Simulation summary

According to HSE06, rhombohedral Sb2SeTe2 (R3m, no. 160) has a computed band-gap energy of 0.28 eV. Experiment gives Sb2SeTe2 (alloy, R-3m) a band gap of 0.24 eV (300 K, infrared transmission).
According to LDA, the (010) facet of monoclinic In4O3Te3 (Cm, no. 8) (6.3-Å-thick slab) has a computed band-gap energy of 0.49 eV.